First-principles data

BLYP predicts that ZrAgGe$_{2}$ (P4/nmm, #129) has a volume of 19.6 A^3/atom.

PBEsol predicts that Ag$_{2}$InAlSe$_{4}$ (I-4, #82) has a volume of 25.7 A^3/atom.

PET-OMat-S (machine-learned potential) predicts that CsNaSe (P4$_{2}$/mmc, #131) has a volume of 41.7 A^3/atom. Measurements on CsNaSe (P4/nmm) find a volume of 33.56 Å³/atom (diffraction).

GFN1-xTB (tight binding) gives GaO (Immm, #71) (at 4 GPa) (remark: doubtful: it relaxed to a cell whose proportions differ from the given one's by over 8%) a volume of 13.9 A^3/atom.

r2SCAN gives LaInAl$_{2}$N$_{4}$ (I-4, #82) a volume of 13.8 A^3/atom.

HSE06 gives BaHfS$_{3}$ (R-3c, #167) a volume of 24.6 A^3/atom.

PET-OMat-S (machine-learned potential) gives CdS (I4/m, #87) a volume of 31.2 A^3/atom. Measurements on CdS (F-43m) find a volume of 24.81 Å³/atom (diffraction).

rVV10 gives GeBi$_{2}$Se$_{4}$ (R-3m, #166) (at 0.5 GPa) a volume of 27.8 A^3/atom.

LDA gives Hg$_{2}$SnGeAs$_{4}$ (I-42m, #121) a volume of 26.0 A^3/atom.

PET-OMat-S+D3(BJ) (machine-learned potential) gives MgIn$_{2}$Se$_{4}$ (I-42m, #121) a volume of 27.8 A^3/atom.

PET-OMAD-S+D3(BJ) (machine-learned potential) gives Ag$_{2}$HgSnSe$_{4}$ (I-42m, #121) a volume of 26.4 A^3/atom. As measured, Ag2HgSnSe4 (Pmn21) has a volume of 27.13 Å³/atom (diffraction).

HSE06 gives Be2Zn2TeSe3 (Pm) (-2% biaxial strain in the (100) plane) a volume of 20.6 A^3/atom.

rMS-RPBEl predicts that Zn$_{3}$IrAu$_{2}$ (P4/mmm, #123) has a volume of 14.8 A^3/atom.

PBEsol predicts that B$_{7}$P$_{4}$Sb$_{3}$ (R3m, #160) has a volume of 14.2 A^3/atom.

PET-OMAD-S (machine-learned potential) gives Y$_{2}$PtAg (Fm-3m, #225) a volume of 21.4 A^3/atom.

r2SCAN+SOC predicts that La$_{2}$Zn$_{3}$Al (Cm, #8) has a volume of 22.6 A^3/atom.